{"formula": "Ag2GeS3", "sg": "Cmc21", "measured": "volume 22.06 Å³/atom (diffraction)", "xc": "DFT-r2SCAN", "average volume per atom [Å3/atom]": 22.4}
{"formula": "ordered zinc-blende InGaAs2", "case": "Cu_i diffusion, +1 charge state", "xc": "DFT-HSE06", "remark": "The lowest form's or the saddle's largest moves, in the smaller cell and then in HSE06, add up to over 0.8 Å, so HSE06's value is less sure", "migration energy in the (0 0 1) plane [eV]": 0.38}
{"formula": "orthorhombic Sc2SbSe", "sg": "Pmmn", "case": "(001) surface, top layer Se, then 2 Sc", "xc": "DFT-r2SCAN", "azimuthally averaged tensile surface stress [N/m]": -0.1}
{"formula": "zinc-blende BAs", "case": "He_i diffusion, neutral", "xc": "DFT-HSE06", "3D migration barrier [eV]": 1.26}
{"formula": "tetragonal CaScS2F", "sg": "P4/nmm", "case": "(111) surface, top layer Ca, then S, from the bulk band edges", "xc": "DFT-r2SCAN", "E_vac − E_VBM [eV]": 5.33}
{"formula": "monoclinic Cu2InSeS2", "sg": "Cc", "case": "(001) surface, top layer 2 Cu, then In", "xc": "DFT-r2SCAN", "E_vac − EF [eV]": 4.95}
{"formula": "monoclinic TiSnO4", "sg": "Cm", "case": "F_O, site at 0.12 0 0.78, multiplicity 2, Wyckoff letter a", "xc": "r2SCAN with HSE06 band edges", "remark": "further charges may be stable", "FWHM at room temperature of the luminescence from hole capture by a centre of charge 0 [eV]": 0.63}
{"formula": "orthorhombic NaLaGa4S8", "sg": "Fddd", "case": "N_S, 32h position, fractional coordinates 0.0, 0.34, 0.5, optimal growth conditions for forming this defect", "xc": "r2SCAN with HSE06 band edges", "ΔEf(q = +1) with the Fermi energy at the VBM [eV]": 3.51, "ΔEf(q = 0) with the Fermi energy at the VBM [eV]": 2.54, "ΔEf(q = -1) with the Fermi energy at the VBM [eV]": 3.57}
{"formula": "monoclinic SnHPO4", "sg": "P2_1/c", "case": "S_O, 4e Wyckoff site, (x, y, z) = (0.49, 0.08, 0.77)", "xc": "r2SCAN+rVV10 with HSE06 band edges", "E_ZPL (electron capture, initial charge +1) [eV]": 3.05, "lattice reorganization energy λ (e⁻ capture, initial q = +1) [eV]": 1.28, "average phonon energy for electron capture in charge state +1 [meV]": 79, "classical energy barrier to non-radiative electron capture by the defect in charge state +1 [eV]": 0.62, "vertical emission energy for radiative electron capture by the +1 state [eV]": 1.77, "emission bandwidth at room temperature for electron capture by a center of charge +1 [eV]": 0.78}
{"formula": "bixbyite Y2O3", "case": "diffusion of Y-site Si via Y vacancies, -2 charge state", "xc": "DFT-HSE06", "remark": "this method missed its lab check", "3D migration barrier [eV]": 2.88}
{"formula": "In3(PO4)2", "sg": "I-43d", "case": "(100) surface, ending in 0.5 In (out of 3 In) over half a plane of O, P, 2 O, 2.5 In (out of 3 In) and 2 O, from the bulk band edges", "xc": "DFT-HSE06", "E_vac − E_VBM [eV]": 7.06}
{"formula": "orthorhombic MgSe2O5", "sg": "Pbcn", "case": "O_i", "xc": "DD-RSH-CAM", "remark": "further charges may be stable", "charge-state transition level (0/2-) referenced to the VBM [eV]": 3.38, "charge-state transition level (0/2-) under the CBM [eV]": 2.45}
{"formula": "orthorhombic MgBeO2", "sg": "Pna2_1", "case": "(100) surface, top layer MgO, then Be", "xc": "DFT-r2SCAN", "surface energy σ [J/m²]": 1.28}
{"formula": "In2O3", "case": "S migration by the vacancy mechanism, bixbyite, on O's site, paired with a vacancy of O, charge +2", "xc": "DFT-HSE06", "remark": "this method missed its lab check", "3D migration barrier [eV]": 2.32}
{"formula": "monoclinic InAl2P3", "sg": "Cc", "case": "H_i, in the growth limit that most favours this defect", "xc": "r2SCAN with HSE06 band edges", "ΔEf(q = +1) with the Fermi energy at the VBM [eV]": 0.72, "ΔEf(q = -1) with the Fermi energy at the VBM [eV]": 3.47}
{"formula": "trigonal MnTeSe", "sg": "P3m1", "xc": "r2SCAN+rVV10", "single-layer thickness (outermost atoms, center to center) [Å]": 3.00, "single-layer strain on separation from the parent crystal [%]": -2.7, "layer-to-layer distance in the crystal [Å]": 5.79, "minimum interatomic separation between neighbouring layers [Å]": 3.61}
{"formula": "rhombohedral Al2(CN2)3", "sg": "R-3c", "case": "O_N", "xc": "r2SCAN with HSE06 band edges", "remark": "further charges may be stable", "zero-phonon line (ZPL) for hole capture at q = 0 [eV]": 2.85, "Franck–Condon relaxation energy on hole trapping by the 0 charge state [eV]": 2.18, "average phonon energy for hole capture in charge state 0 [meV]": 90, "lower-bound estimate of the Huang–Rhys parameter S for hole trapping in charge state 0": 24.3, "classical barrier ΔEb for non-radiative hole capture in the 0 charge state [eV]": 0.05}
{"formula": "Cu2ZnSi0.25Ge0.75S4", "sg": "Pmn2_1", "case": "random solid solution", "xc": "DFT-HSE06", "theoretical energy gap [eV]": 1.93}
{"formula": "tetragonal AgCuIn2S4", "sg": "I-4", "case": "(101) surface, top layer Ag, then S, from the bulk band edges", "xc": "DFT-HSE06", "electron affinity [eV]": 4.69}
{"formula": "alpha-quartz GeO2", "case": "Vac_Ge-F_O pair", "xc": "DFT-r2SCAN", "remark": "F_O–v_Ge(+1) can rearrange into a lower defect; F_O–v_Ge can rearrange into a lower defect", "charge-state transition level (1+/0) referenced to the VBM [eV]": 1.85}
{"formula": "orthorhombic Pb5ZrTi4O15", "sg": "Cmm2", "case": "(130) surface, top layer PbO, then O, from the bulk band edges", "xc": "DFT-r2SCAN", "electron affinity [eV]": 3.23}
{"formula": "cubic RbMnCl3", "sg": "Pm-3m", "case": "(211) surface, top layer a half-occupied layer of Cl, then RbMnCl", "xc": "r2SCAN+U", "atom-projected moment m of the Mn atoms closest to the surface [Bohr magnetons]": 4.24}
{"formula": "ZnSnSb2", "sg": "I-42d", "case": "(001) surface, ending in half a plane of Sb over ZnSn", "xc": "r2SCAN+rVV10", "Δz of surface Sb (positive away from the slab center) [Å]": 0.12}
{"formula": "monoclinic CaFe3O(PO4)3", "sg": "P2_1/m", "case": "(001) surface, top layer O, then 3 O, from the bulk band edges", "xc": "DFT-HSE06", "electron affinity [eV]": 6.01}